## K₂Li₂Be₃F₁₀ (P2₁2₁2)
HSE results
computed direct band gap: 8.67 eV

## barium hexafluoroantimonate (P1̄)
HSE06+D3 results
computed direct band gap: 7.57 eV
density ρ: 4.63 g/cm³
E_compound − E_competing phases: -50 meV/atom

## Zn₂HfO(PO₄)₂ (I4cm)
HSE results
computed direct band gap: 4.87 eV
computed Eg^SOC: 4.81 eV

## K₃VTe₂S₂ (Fmm2)
HSE results
computed direct band gap: 1.56 eV

## Bi₂CdPdO₆ (R3)
HSE results
computed direct band gap: 1.71 eV

## γ′-V2O5 (Pnma)
HSE results
computed direct band gap: 3.31 eV
lab value: V2O5 (Pmmn): smallest direct gap = 2.3 eV (powder, diffuse reflectance)

## tetragonal perovskite SZO
HSE results
computed direct band gap: 5.29 eV

## clinopyroxene MgGeO3 (C2/c)
HSE results
computed direct band gap: 4.75 eV
lab value: MgGeO3 (Pbca): optical gap = 5.68 eV (polycrystal, 295 K, diffuse reflectance)

## elpasolite K2LiScF6 (Fm-3m)
HSE results
computed direct band gap: 9.48 eV

## PbBi2Po4 (R-3m)
HSE results
computed direct band gap: 0.25 eV

## Rb₃SbTe₄ (I4̄3m)
HSE results
computed direct band gap: 1.26 eV

## Li₃Al₂Nb₃O₁₂ (R3̄)
HSE results
computed direct band gap: 4.23 eV